Computed values

BiI$_{6}$InRb$_{2}$ (R$\bar{3}$, No. 148), (11$\bar{2}$0) plane strained biaxially by -3.6% by HISS+SOC (remark: doubtful: the gap is so narrow that the bands may be crossed or inverted) → calculated smallest direct gap 0.080 eV
ordered K$_{0.5}$Li$_{0.5}$NbO$_{3}$ (R3, No. 146) by TM (remark: doubtful) → hole effective mass (harmonic mean over directions) 2.406 m_0
Bi$_{2}$LaLi$_{2}$Na (P$\bar{3}$m1, No. 164) by PET-OMat-S (machine-learned potential) → frequency of the lowest Γ-point optical mode (negative values denote imaginary frequencies) 62.39 1/cm, mean phonon thermal conductivity κ$_{ph}$ at a temperature of 300 K 2.223 W/m-K, κ$_{L}$ perpendicular to c at 300 K 2.532 W/m-K, lattice thermal conductivity parallel to c (300 K) 1.605 W/m-K, average lattice thermal conductivity of the isotopically pure crystal at 300 K 2.234 W/m-K
AuSbSr (P$\bar{6}$m2, No. 187) by LDA → electronic density of states near the Fermi level (within about 0.2 eV) 0.277 states/eV per atom, average Fermi velocity 4.107 10⁵ m/s
MgPdCuGa (F-43m), on the lattice of MgPdCuSi by WC → electronic density of states near the Fermi level (within about 0.2 eV) 0.291 states/eV per atom, average Fermi velocity 11.01 10⁵ m/s
CaCuIn$_{2}$ (Cmcm, No. 63), at a pressure of 1 GPa by PBEsol → volume per atom 21 Å3/atom; vs measured: CaCuIn2 (Cmcm) at ambient pressure: volume 22.09 Å³/atom (diffraction)
Ga$_{2}$N$_{2}$TaTi$_{3}$ (P3m1, No. 156) by r2SCAN+SOC → volume per atom 13 Å3/atom
Co3MoN4 (Pmn21) by HISS (remark: doubtful: it relaxed to a cell whose proportions differ from the given one's by over 8%) → electronic density of states near the Fermi level (within about 0.4 eV) 0.232 states/eV per atom
Ge4RuP4 (P1), -1.5% biaxial strain in the (001) plane by PET-MAD-S 1.6 (machine-learned potential) → frequency of the lowest Γ-point optical mode (negative values denote imaginary frequencies) 130.5 1/cm
TiNb2Pt (P42/mmc) by PBEsol+SOC → calculated band-gap energy 0.0 eV
SSn$_{7}$Te$_{6}$ (R$\bar{3}$m, No. 166) by HSE06 (remark: doubtful: the gap is so narrow that the bands may be crossed or inverted) → calculated band-gap energy 0.1 eV
hcp strontium by r2SCAN (remark: without LO-TO splitting) → highest optical phonon frequency at Γ 94 1/cm